We ran SCAN on TaTiPd2Cu2Al2 (space group P-4m2) and found that its N(E) within ~0.2 eV of EF is 0.252 states/eV per atom.
We ran DFT-r2SCAN on NbPtZn (space group P-6m2) and found that its N(E) within ~0.2 eV of EF is 0.392 states/eV per atom, its ⟨vF⟩ is 6.030 10⁵ m/s, its direction-averaged Drude plasma frequency is 5.337 eV, its unscreened plasma energy in the basal plane is 4.061 eV, its ħω_p,c is 7.245 eV and its ρ × λ (directional average) is 11.63 10⁻¹⁶ Ω m².
When TiRuRhIn (space group F-43m) is calculated with r²SCAN-L, the N(E) within ~0.2 eV of EF is 0.155 states/eV per atom and the ⟨vF⟩ is 3.232 10⁵ m/s.
When LaNi4Zn (space group Cmmm) (lattice parameters set to LaPd4Zn values) is calculated with DFT-r2SCAN, the N(E) within ~0.2 eV of EF is 0.793 states/eV per atom.
We ran mBEEF on Ti2S (space group P6_3/mmc) (lattice parameters set to Ti2Se values) and found that its N(E) within ~0.2 eV of EF is 0.805 states/eV per atom.
We ran DFT-r2SCAN on Ce3CrN (space group Pm-3m) (lattice parameters set to Ce3AlN values) and found that its N(E) within ~0.2 eV of EF is 1.287 states/eV per atom, its spin polarisation in the vicinity of the Fermi level is 17.90 % and its maximum local spin moment is 4.266 μB.
When Ir2PtNi (space group I-4m2) (biaxial ε∥ = -0.75%, (001) plane) is calculated with WC, the N(E) within ~0.2 eV of EF is 1.154 states/eV per atom and the ⟨vF⟩ is 3.453 10⁵ m/s.
We ran DFT-r2SCAN on LaScAuSi2 (space group I-4m2) and found that its N(E) within ~0.2 eV of EF is 0.489 states/eV per atom, its direction-averaged Drude plasma frequency is 2.777 eV, its unscreened plasma energy in the basal plane is 2.325 eV, its ħω_p,c is 3.510 eV, its ρ × λ (directional average) is 23.57 10⁻¹⁶ Ω m² and its resistivity–mean free path product in the basal plane is 32.57 10⁻¹⁶ Ω m².
When BaNi3 (space group R-3m) is calculated with WC, the N(E) within ~0.2 eV of EF is 0.962 states/eV per atom and the ⟨vF⟩ is 2.695 10⁵ m/s.
We ran LDA (VWN) on CuInSn (space group P63mc) (on the lattice of AuInSn) and found that its N(E) within ~0.2 eV of EF is 0.498 states/eV per atom.
We ran WC on SrInN (space group P4/nmm) and found that its N(E) within ~0.2 eV of EF is 0.173 states/eV per atom.
When LuFe2Si2 (space group I4/mmm) is calculated with DFT-PBEsol, the N(E) within ~0.2 eV of EF is 0.975 states/eV per atom.
We ran rSCAN on W2CrSi2C5 (space group P3m1) (lattice parameters set to W2HfSi2C5 values) and found that its N(E) within ~0.2 eV of EF is 0.356 states/eV per atom, its spin polarisation in the vicinity of the Fermi level is -23.51 % and its maximum local spin moment is 2.296 μB.
We ran vdW-DF3-opt1 on Hf2TaCN2 (space group I4mm) (lattice parameters set to Hf2ZrCN2 values) and found that its N(E) within ~0.2 eV of EF is 0.282 states/eV per atom.
When MoSi2-type Au2Al (space group I4/mmm) (+1% biaxial strain in the (001) plane, other dimensions held) is calculated with DFT (LDA), the N(E) within ~0.2 eV of EF is 0.235 states/eV per atom, the ⟨vF⟩ is 11.75 10⁵ m/s, the strain energy Es is 3.270 meV/atom and the half-trace of the in-plane stress tensor (compression negative) is 3.135 GPa.
When IrGe2 (space group Fm-3m) (lattice parameters set to IrSn2 values) is calculated with MS0, the N(E) within ~0.2 eV of EF is 0.479 states/eV per atom and the ⟨vF⟩ is 6.622 10⁵ m/s.
When Hf2TiN2 (space group R-3m) (shear strain of +3.38% between the [0001] and [1-100] directions) is calculated with DFT-r2SCAN (remark: doubtful: the average over energy may be far from the value at the Fermi level itself, and can even change the other way), the N(E) within ~0.2 eV of EF is 0.412 states/eV per atom.
When Ca2Ag2Al (space group Immm) is calculated with HSE12s, the N(E) within ~0.2 eV of EF is 0.388 states/eV per atom.
We ran LAK on VPt4 (space group I4/m) and found that its N(E) within ~0.2 eV of EF is 1.132 states/eV per atom.
We ran r²SCAN+rVV10 on 1T-VTe2 (space group P-3m1) (-1.5% biaxial strain in the (0001) plane) and found that its N(E) within ~0.2 eV of EF is 0.683 states/eV per atom, its ⟨vF⟩ is 2.349 10⁵ m/s, its spin polarisation in the vicinity of the Fermi level is 74.20 % and its maximum local spin moment is 1.565 μB.
When TaVTi4Ga2 (space group I4/mmm) (biaxial ε∥ = +2%, (001) plane) is calculated with DFT-PBEsol, the N(E) within ~0.2 eV of EF is 1.259 states/eV per atom, the spin polarisation in the vicinity of the Fermi level is -15.91 %, the maximum local spin moment is 0.939 μB, the strain energy Es is 3.262 meV/atom and the half-trace of the in-plane stress tensor (compression negative) is 1.879 GPa.
When YRhPdZn (space group F-43m) is calculated with r²SCAN+D3(BJ), the N(E) within ~0.2 eV of EF is 0.499 states/eV per atom and the ⟨vF⟩ is 4.411 10⁵ m/s.
We ran r²SCAN+SOC on Ti3Mo3RhCu (space group R3) and found that its N(E) within ~0.2 eV of EF is 0.761 states/eV per atom.
When CuGeAsTe (space group R3m) (lattice parameters set to CuSiAsTe values) is calculated with DFT (LDA), the N(E) within ~0.2 eV of EF is 0.267 states/eV per atom and the ⟨vF⟩ is 4.872 10⁵ m/s.
We ran r²SCAN+rVV10 on SnSe2 (space group I4/mmm) (remark: doubtful) and found that its N(E) within ~0.2 eV of EF is 0.605 states/eV per atom.
We ran rev-vdW-DF2 on Ta3NbW2C3 (space group P3m1) and found that its N(E) within ~0.2 eV of EF is 0.351 states/eV per atom.
We ran r²SCAN-L on MgSc3O (space group Pm-3m) (shear strain of +1.5% between the [110] and [001] directions) and found that its N(E) within ~0.2 eV of EF is 0.544 states/eV per atom, its strain energy Es is 0.999 meV/atom and its shear stress is 1.177 GPa.
When MgZr3N (space group Pmmm) (at 4 GPa) is calculated with MS2, the N(E) within ~0.2 eV of EF is 0.560 states/eV per atom.
We ran DFT-HSE06 on dinickel boride (space group I4/mcm) (pressurized to 8 GPa) and found that its N(E) within ~0.2 eV of EF is 0.368 states/eV per atom.
We ran DFT-r2SCAN on TiNbCN (space group P4/mmm) and found that its N(E) within ~0.2 eV of EF is 0.373 states/eV per atom, its ⟨vF⟩ is 7.378 10⁵ m/s, its shear modulus (VRH average) is 197.5 GPa, its aggregate Young's modulus Y (VRH) is 486.0 GPa, its C11 is 547.3 GPa and its C12 is 199.5 GPa. When TiNbCN (alloy, Fm-3m) is measured, the Young's modulus is 460 GPa (sound velocity).
We ran DFT-PBEsol on Ag2ZnIn (space group Cmmm) and found that its N(E) within ~0.2 eV of EF is 0.262 states/eV per atom, its ⟨vF⟩ is 10.80 10⁵ m/s, its shear modulus (VRH average) is 17.34 GPa, its aggregate Young's modulus Y (VRH) is 48.92 GPa, its VRH Poisson's ratio is 0.411 and its isotropic aggregate VP is 3.481 km/s.
When Ta3In (space group P4/mmm) (biaxial ε∥ = -2.4%, (100) plane) is calculated with DFT-r2SCAN, the N(E) within ~0.2 eV of EF is 0.583 states/eV per atom, the ⟨vF⟩ is 3.825 10⁵ m/s, the strain energy Es is 14.97 meV/atom and the half-trace of the in-plane stress tensor (compression negative) is -5.252 GPa.